Computed values

## Er2TeS in R3m
r2SCAN+rVV10 results
remark: 4f levels left out
calculated Eg: 0.00 eV

## BiIn15Te8Se16 in Cm
HSEsol results
calculated Eg: 1.91 eV

## Bi3ScS6 in R-3
HSE06 results
calculated Eg: 2.33 eV

## La4Zn3O9 in P21/c
HSE06 results
calculated Eg: 4.32 eV

## YBiTe3 in R3m
HSE06 results
remark: without spin-orbit coupling
calculated Eg: 1.30 eV

## arsenopyrite-type RuAsS
HSE06 results
calculated Eg: 1.55 eV
experiment: optical gap = 1.2 eV (arsenopyrite type, 298 K, approximate, diffuse reflectance)

## TlIn26P27 in F-43m
HSE06 results
calculated Eg: 1.34 eV

## digallium pentatelluride (Ga2Te5) in I4/m
HSE06 results
calculated Eg: 1.64 eV
experiment: Ga2Te5 (I4/m): smallest direct gap = 1.36 eV (film, optical absorption corrected for scattering)